DFT results

compound & space group & system & theory & remark & result & experiment \\
\hline
CdAlGaS4 & P2 & +2% uniaxial strain along [100] & DFT-PBE & - & atomic volume 23.6 Å^3/atom & - \\
ordered Sn$_{0.5}$Ge$_{0.5}$Te$_{2}$ & Cmc2$_{1}$ & under biaxial strain of +1.5% in the (010) plane & LDA+SOC & - & density of states N(E) averaged over approximately E$_{F}$ ± 0.4 eV 0.468 states/eV per atom & - \\
WTi3Si3Ge & Pm & +2.4% biaxial strain in the (001) plane & r2SCAN+rVV10 & - & calculated bandgap 0.00 eV & - \\
AgCuNiSn & R3m & - & DFT (r2SCAN) & - & density of states N(E) averaged over approximately E$_{F}$ ± 0.2 eV 0.400 states/eV per atom & - \\
Ho$_{9}$VRe$_{3}$Pb & P6$_{3}$/mmc & - & DFT-PBE & - & E$_{form}$ -0.04 eV/atom & - \\
Cs2NaSbCl6 & P4/mmm & P4/mmm order with 33% unlike pairs & PET-MAD-S 1.6 (machine-learned potential) & - & atomic volume 31.7 Å^3/atom & - \\
GeScSbTe$_{4}$ & - & free-standing 2D crystal & DFT (LDA) & doubtful & ionization energy 6.02 eV & - \\
In$_{2}$GaSb$_{3}$ & P3m1 & - & DFT-PBE & doubtful & density of states N(E) averaged over approximately E$_{F}$ ± 0.2 eV 0.035 states/eV per atom & - \\
LaScAl2O6 & Imm2 & at 3 GPa & DFT-PBEsol & - & a 5.264 Å; b 7.357 Å; c lattice constant 5.196 Å; ρ$_{calc}$ 5.509 g/cm^3; mean nearest-neighbor separation 1.948 Å; minimum first-shell coordination distance d$_{min}$ of O 1.863 Å & - \\
Pb$_2$Ga$_2$ZrSr & Amm2, No. 38 & - & DFT-PBEsol & doubtful: it includes the strain energy of another functional's geometry & E$_{form}$ -0.26 eV/atom & - \\
HfSnS$_{2}$Se$_{2}$ & P3m1 & - & PBE+D3(BJ) & - & wavenumber of the lowest-lying optical phonon at the Brillouin zone centre (negative if imaginary) 21.10 cm⁻¹ & - \\
SnMoS4 & P2/m & - & rev-vdW-DF2 & - & E$_{form}$ -0.55 eV/atom & - \\
K$_{3}$GaSe$_{3}$ & P2$_{1}$/c & under biaxial strain of -1.5% in the (010) plane & DFT-PBE & - & harmonic mean of the directional hole effective masses 2.303 mₑ; strain energy per atom 1.718 meV atom⁻¹; mean biaxial stress (tension positive) -0.500 GPa & - \\
HfTaCSn & P3m1 & - & SevenNet-l3i5 (machine-learned potential) & - & E$_{form}$ 0.48 eV/atom & - \\
spinel cobalt gallate & - & - & DFT-PBE & doubtful & calculated E$_{g}$ (direct) 0.983 eV & - \\
LaBiFe$_{2}$O$_{6}$ & R3 & under biaxial strain of +0.8% in the (0001) plane & DFT-PBEsol & - & density of states N(E) averaged over approximately E$_{F}$ ± 0.2 eV 0.436 states/eV per atom; spin polarization ratio near the Fermi energy -99.82 %; largest atomic spin magnetic moment 3.268 Bohr magnetons & - \\
calcite-type barium carbonate & - & - & DFT-PBEsol & - & wavenumber of the lowest-lying optical phonon at the Brillouin zone centre (negative if imaginary) -66.71 cm⁻¹; mean high-frequency relative permittivity 2.729; static refractive index n(0) averaged over directions 1.652; double refraction (n$_{e}$ − n$_{o}$) -0.161 & BaCO3 (witherite, Pnma): refractive index 1.6 (powder, pigment, direction-averaged), size of the birefringence 0.148 (at 589 nm, gamma minus alpha) \\
α-lithium metagallate & - & -1.5% strain applied along the [0001] axis & DFT-PBEsol & - & wavenumber of the lowest-lying optical phonon at the Brillouin zone centre (negative if imaginary) 228.7 cm⁻¹ & - \\
GaHg & P2$_{1}$3 & +2% strain applied along the [001] axis & DFT-PBE & - & density of states N(E) averaged over approximately E$_{F}$ ± 0.2 eV 0.425 states/eV per atom; uniaxial tensile stress (negative in compression) -0.159 GPa & - \\
Fe14CoNi & Cmmm & - & DFT-PBE & - & density of states N(E) averaged over approximately E$_{F}$ ± 0.4 eV 0.817 states/eV per atom; spin polarization ratio near the Fermi energy 0.54 %; largest atomic spin magnetic moment 2.538 Bohr magnetons & - \\
Cd$_{4}$SSe$_{2}$Te & P3m1 & - & Stillinger-Weber (force field) & - & Hill-averaged shear modulus G$_{H}$ 28.33 GPa; E$_{Hill}$ 71.69 GPa; elastic modulus C$_{11}$ 87.86 GPa; elastic modulus C$_{12}$ 32.28 GPa; elastic modulus C$_{13}$ 30.03 GPa; elastic modulus C$_{33}$ 97.90 GPa & - \\
Pt4GeSi3 & Pm & - & DFT-PBE & - & a 5.716 Å; b 3.647 Å; c lattice constant 6.064 Å; ρ$_{calc}$ 12.31 g/cm^3; mean nearest-neighbor separation 2.452 Å; angle β between the conventional lattice vectors a and c 90.16 degrees & - \\
NaAgNb$_{2}$O$_{6}$ & R3 & - & MACE-MPA-0 (machine-learned potential) & - & Hill-averaged shear modulus G$_{H}$ 33.47 GPa; E$_{Hill}$ 90.76 GPa; elastic modulus C$_{11}$ 180.2 GPa; elastic modulus C$_{12}$ 84.77 GPa; elastic modulus C$_{13}$ 66.14 GPa; elastic modulus C$_{33}$ 156.2 GPa & - \\
cubic perovskite cesium strontium trifluoride & - & - & DFT-PBEsol & - & calculated E$_{g}$ (direct) 6.286 eV & - \\
Cs2Se3 & Cmc21 & - & PBE0@PBE & - & calculated E$_{g}$ (direct) 2.223 eV & - \\
KScHf$_{2}$O$_{6}$ & Amm2 & - & PW91 & doubtful: it includes the strain energy of another functional's geometry & E$_{form}$ -3.20 eV/atom & - \\
ordered Hf$_{0.25}$Zr$_{0.75}$O$_{2}$ & P$\bar{4}$2m & under biaxial strain of +2% in the (001) plane & PET-OMat-S (machine-learned potential) & - & strain energy per atom 14.87 meV atom⁻¹; mean biaxial stress (tension positive) 10.00 GPa & - \\
CsLuC$_{2}$O$_{6}$ & C2/c & P = 5 GPa & DFT-PBEsol & - & calculated bandgap 4.47 eV & - \\
zinc-blende GaP & F-43m & at 3 GPa & PET-OMAD-S (machine-learned potential) & - & atomic volume 19.4 Å^3/atom & GaP (F-43m) at ambient pressure: volume 20.24 Å³/atom (diffraction) \\
HfSn$_{2}$SiO$_{8}$ & Cmmm & - & DFT-PBEsol & - & E$_{form}$ -2.41 eV/atom & - \\
Ru4GeSi3 & R3 & +4.5% biaxial strain in the (11-20) plane, other dimensions held & DFT-PBE & - & mean nearest-neighbor separation 2.431 Å; minimum first-shell coordination distance d$_{min}$ of Ge 2.496 Å; longest Ge bond length in the first coordination shell 3.132 Å & - \\
PtNi$_{4}$Si$_{5}$ & P4/mmm & - & DFT-PBEsol & without LO-TO splitting & top zone-centre optical mode 365 cm⁻¹ & - \\